| Crystal | Space group | experiment | Functional | Result |
|---|---|---|---|---|
| Er | P63/mmc | a = 3.559, c = 5.587 Å (α, hcp) | vdW-DF-cx | cell parameter a 3.519 Å; cell parameter along the c axis 5.460 Å |
| T1-Mo5Si3 | - | a = 9.648, c = 4.913 Å (W5Si3 type) | DFT-r2SCAN | cell parameter a 9.642 Å; cell parameter along the c axis 4.894 Å |
| delta-CsPbI3 | Pnma | a = 8.864, b = 12.484, c = 8.578 Å (295 K, diffraction, on the paper's own axes) | r2SCAN+D3 | cell parameter a 10.519 Å; lattice parameter b 4.807 Å; cell parameter along the c axis 17.833 Å |
| kesterite Cu2ZnGeS4 | I-4 | a = 5.342, c = 10.51 Å (X-ray diffraction) | DFT-PBEsol | cell parameter a 5.267 Å; cell parameter along the c axis 10.481 Å |
| BaSO4 | Pnma | a = 8.872, b = 5.452, c = 7.149 Å (powder XRD at ambient conditions, on the paper's own axes) | revPBE | cell parameter a 9.104 Å; lattice parameter b 5.657 Å; cell parameter along the c axis 7.364 Å |
| KO10V4 | Cmcm | a = 3.678, b = 11.612, c = 18.633 Å (diffraction, on the paper's own axes) | SCAN | cell parameter a 3.638 Å; lattice parameter b 11.472 Å; cell parameter along the c axis 18.860 Å |
| rhodochrosite (CMnO3) | R-3c | a = 4.768, c = 15.635 Å (rhodochrosite, single crystal, X-ray diffraction) | DFT-PBE | cell parameter a 4.810 Å; cell parameter along the c axis 15.847 Å |
| Laves phase CsBi2 | Fd-3m | a = 9.746 Å (C15) | LAK | cell parameter a 10.022 Å |
| BrCdHgS | Cmmm | - | LAK | cell parameter a 9.910 Å; lattice parameter b 17.257 Å; cell parameter along the c axis 5.572 Å |
| spinel CdIn2O4 | Fd-3m | a = 9.166 Å (diffraction) | DFT-PBE | cell parameter a 9.313 Å |
| Ag2GeS3 | Cmc21 | a = 11.79, b = 7.075, c = 6.342 Å (powder XRD refinement, on the paper's own axes) | revPBE | cell parameter a 12.140 Å; lattice parameter b 7.139 Å; cell parameter along the c axis 6.601 Å |
| Heusler MnRu2Si | - | a = 5.887 Å (L21, 298 K) | r2SCAN+rVV10 | cell parameter a 5.868 Å |
| HgIn2S4 thiospinel | - | a = 10.812 Å (spinel) | DFT-PBE | cell parameter a 11.053 Å |
| La2O7Zr2 | Fd-3m | a = 10.802 Å (cubic pyrochlore, 300 K, powder XRD) | B3LYP | cell parameter a 10.887 Å |
| BiO9SmW2 | Pnma | a = 32.38, b = 5.664, c = 3.996 Å (293 K, diffraction, on the paper's own axes) | B3LYP | cell parameter a 32.879 Å; lattice parameter b 5.742 Å; cell parameter along the c axis 4.044 Å |
| CuIn3K2Se6 | C2/c | - | BEEF-vdW | cell parameter a 11.760 Å; lattice parameter b 11.767 Å; cell parameter along the c axis 21.872 Å; ∠(a, c) 97.84 deg |
| CsHO | Cmc21 | - | vdW-DF3-opt2 | cell parameter a 4.313 Å; lattice parameter b 11.292 Å; cell parameter along the c axis 4.408 Å |
| Ag | - | a = 4.08 Å | rev-vdW-DF2 | cell parameter a 4.103 Å |
| L10 FePt | - | a = 2.719, c = 3.722 Å (ordered FePt, small tetragonal cell) | r2SCAN+D3 | cell parameter a 2.720 Å; cell parameter along the c axis 3.710 Å |
| Cu3SbSe4 | I-42m | a = 5.654 Å | LAK | cell parameter a 5.775 Å; cell parameter along the c axis 11.538 Å |
| Pb2Pd | I4/mcm | a = 6.84, c = 5.82 Å (CuAl2 type (C16)) | BEEF-vdW | cell parameter a 7.113 Å; cell parameter along the c axis 6.011 Å |
| Ca2N | R-3m | a = 3.62 Å | RPBE | cell parameter a 3.649 Å; cell parameter along the c axis 19.527 Å |
| cubic RuSe2 | - | a = 5.934 Å (pyrite) | vdW-DF3-opt2 | cell parameter a 5.970 Å |
| tetragonal Ni3P | - | a = 8.954, c = 4.386 Å (tI32) | DFT-HSE06 | cell parameter a 8.975 Å; cell parameter along the c axis 4.292 Å |